Computed values

MnRhPtGa (F-43m, No. 216) | PET-OMat-S (machine-learned potential) | lowest optical phonon at the zone centre (negative if imaginary) 123.8 cm⁻¹
L12 TiAl3 (Pm-3m) | MEAM (force field) (remark: without LO-TO splitting) | highest zone-center phonon 373 cm⁻¹
Ir2CuNiAl4 (C222, No. 21) | PET-OMat-S (machine-learned potential) | shear modulus (Hill average) 93.81 GPa | Young's modulus (Hill average) 239.4 GPa | Poisson's ratio (Hill average) 0.276 | longitudinal speed of sound in a polycrystal 5.653 km/s | transverse speed of sound in a polycrystal 3.143 km/s | elastic Debye temperature 438.4 K
TiCoPtCu (F-43m, No. 216) | r²SCAN | volume 13.0 Å³ per atom
Al4PAs2Sb (R3m, No. 160), at 6 GPa | PBEsol | lowest optical phonon at the zone centre (negative if imaginary) 38.73 cm⁻¹ | mean lattice thermal conductivity at 300 K 14.26 W/(m K) | lattice thermal conductivity across the c axis at 300 K 17.96 W/(m K) | mean lattice thermal conductivity at 300 K with a single isotope of each element 14.32 W/(m K)
VRh7 (Fm-3m, No. 225) | r²SCAN | electron-phonon coupling constant λ 0.485 | electrons' mean free path at 300 K 5.822 nm
Sr2LuAsO6 (C2/m, No. 12) | r²SCAN0 | calculated smallest direct gap 6.785 eV
BaInGa3 (I-4m2), +3% biaxial strain in the (001) plane, other dimensions held | rev-vdW-DF2 | density of states within about 0.2 eV of the Fermi level 0.309 states/eV per atom | energy relative to the unstrained cell 12.04 meV/atom | mean in-plane stress, positive in tension 2.485 GPa
Ba2NiSi3 (Pmm2, No. 25) | HSE06 | bulk modulus 62 GPa
Cd2SnSSe2 (P3m1) | PBEsol | hole mass (harmonic mean over directions) 0.544 m_e
Cd5ZnS4Te2 (P3m1) | PET-OMat-S (machine-learned potential) | shear modulus (Hill average) 15.42 GPa | Young's modulus (Hill average) 41.58 GPa | elastic constant C11 62.91 GPa | elastic constant C12 35.41 GPa | elastic constant C13 33.80 GPa | elastic constant C33 82.30 GPa
BaCuAlSi2 (I-4m2), +0.8% uniaxial strain along [001] | PBEsol | lowest optical phonon at the zone centre (negative if imaginary) 40.79 cm⁻¹
VCuPd2 (F222, No. 22) | r²SCAN | volume 13.8 Å³ per atom
MgZnGe (F-43m, No. 216) | HSE06 | calculated band gap 0.00 eV
PdAuCu2 (R3m, No. 160) | r²SCAN+rVV10 | calculated band gap 0.00 eV
RuPtGaGe (F-43m) | MACE-MPA-0 (machine-learned potential) (remark: without LO-TO splitting) | highest zone-center phonon 174 cm⁻¹
LiTiRhPb (F-43m) | PBEsol | electron effective mass 1.00 electron masses
CaLa2TiO6 (R-3, No. 148) | MACE-MPA-0 (machine-learned potential) (remark: without LO-TO splitting) | highest zone-center phonon 661 cm⁻¹
In4NSbPAs (Cm, No. 8) | r²SCAN | density 5.741 g/cm³ | mean distance to the nearest neighbour 2.422 Å | lattice constant a 13.72 Å | lattice constant b 4.147 Å | lattice constant c 7.248 Å | β of the conventional cell 100.6 °
Cs2SeF4Cl2 (I4/m, No. 87) | PBEsol | volume 28.4 Å³ per atom
LiNbCu4 (F-43m) | PBEsol (remark: without LO-TO splitting) | highest zone-center phonon 373 cm⁻¹
Cr5Al (P4/mmm, No. 123) | PBEsol (remark: doubtful) | volume 11.9 Å³ per atom
SrHfV2O8 (C2/m), -1.5% uniaxial strain along [001] | vdW-DF2 | volume 16.2 Å³ per atom
BaSnF6 (R-3) | SOGGA11 (remark: doubtful) | volume 19.6 Å³ per atom
Sr3W2O9 (R-3m, No. 166) | PBEsol | bulk modulus 122 GPa
Rh2Sn3Pb (Fmm2, No. 42) | rev-vdW-DF2 | density of states within about 0.2 eV of the Fermi level 0.423 states/eV per atom
AlBP2 (R3m), at 8 GPa | mBJ | calculated smallest direct gap 2.323 eV
HfAl5 (Cmmm), +1% uniaxial strain along [001] | r²SCAN-L | volume 16.5 Å³ per atom
B-Ta2O5 (C2/c) | r²SCAN+D3(BJ)-ATM | volume 11.9 Å³ per atom; vs measured: Ta2O5 (Pmmm): volume 12.73 Å³/atom (diffraction)
Mg2WRh3 (P4/mmm) | PBEsol | formation energy -0.32 eV per atom
RhCo7 (Fm-3m, No. 225) | r²SCAN | density of states within about 0.2 eV of the Fermi level 0.739 states/eV per atom | spin polarisation near the Fermi level -61.92 % | largest spin moment on one atom 2.004 μB
BaIn2O4 (P6322, No. 182) | PBEsol | volume 18.9 Å³ per atom; vs measured: BaIn2O4 (P21/c): volume 14.68 Å³/atom (diffraction)